{"formula": "Ag2B", "sg": "P63/mmc", "xc": "DFT (LDA)", "atomic volume [Å³ per atom]": 13}
{"formula": "TaZrC", "sg": "No. 157", "xc": "SevenNet-0 (machine-learned potential)", "atomic volume [Å³ per atom]": 15}
{"formula": "YGa3N4", "sg": "No. 25", "xc": "GFN1-xTB (tight binding)", "atomic volume [Å³ per atom]": 12}
{"formula": "Pb2LaS3", "sg": "No. 164", "xc": "DFT (LDA)", "atomic volume [Å³ per atom]": 25}
{"formula": "ScIn2AlN4", "sg": "P2/m", "xc": "DFT (LDA)", "atomic volume [Å³ per atom]": 11}
{"formula": "CaFe2Si2", "sg": "No. 139", "case": "+2% uniaxial strain along [100]", "xc": "SCAN+rVV10", "atomic volume [Å³ per atom]": 15}
{"formula": "MgHg2ZnSe4", "sg": "No. 160", "case": "+2.4% uniaxial strain along [0001]", "xc": "DFT (LDA)", "atomic volume [Å³ per atom]": 26}
{"formula": "Pt9CdIn2", "sg": "P-3m1", "xc": "MS-PBEl", "atomic volume [Å³ per atom]": 16}
{"formula": "Ba2SnF6", "sg": "No. 71", "xc": "r²SCAN+rVV10", "atomic volume [Å³ per atom]": 18}
{"formula": "TaNbZnNi", "sg": "No. 99", "xc": "OFR2", "atomic volume [Å³ per atom]": 15}
{"formula": "Sc3RuLi2", "sg": "P4/mmm", "xc": "DFT-r2SCAN", "atomic volume [Å³ per atom]": 21}
{"formula": "MgIn2GeN4", "sg": "No. 121", "xc": "DFT-HSE06", "atomic volume [Å³ per atom]": 14}
{"formula": "Si2C3", "sg": "No. 12", "xc": "GFN1-xTB (tight binding)", "atomic volume [Å³ per atom]": 10}
{"formula": "Sb2O3", "sg": "No. 159", "measured": "Sb2O3 (Fd-3m): volume 17.10 Å³/atom (diffraction)", "xc": "DFT-HSE06", "atomic volume [Å³ per atom]": 17}
{"formula": "ScGa2AlN4", "sg": "P3m1", "case": "-1.5% biaxial strain in the (0001) plane", "xc": "OFR2", "atomic volume [Å³ per atom]": 12}
{"formula": "KLiBe2P2", "sg": "P-3m1", "xc": "DFT-r2SCAN", "atomic volume [Å³ per atom]": 17}
{"formula": "Sr2Pd2SbAs", "sg": "No. 12", "xc": "PET-OMAD-S (machine-learned potential)", "atomic volume [Å³ per atom]": 25}
{"formula": "bcc Nb", "measured": "volume 17.98 Å³/atom (diffraction)", "xc": "DFT-r2SCAN", "atomic volume [Å³ per atom]": 18}
{"formula": "TiCu3Zn4", "sg": "P4/mmm", "xc": "DFT-PBEsol", "atomic volume [Å³ per atom]": 13}
{"formula": "BaAg2Si2", "sg": "I4/mmm", "xc": "DFT-HSE06", "atomic volume [Å³ per atom]": 22}
{"formula": "CsNaLiLaI6", "sg": "No. 146", "xc": "PET-OMAD-S (machine-learned potential)", "atomic volume [Å³ per atom]": 41}
{"formula": "Ba2HfOS3", "sg": "No. 71", "xc": "DFT-PBEsol", "atomic volume [Å³ per atom]": 23}
{"formula": "Ta2PtAl3", "sg": "P3m1", "xc": "r²SCAN+SOC", "atomic volume [Å³ per atom]": 16}
{"formula": "BaLa2Ca3", "sg": "P4/mmm", "xc": "DFT-HSE06", "atomic volume [Å³ per atom]": 45}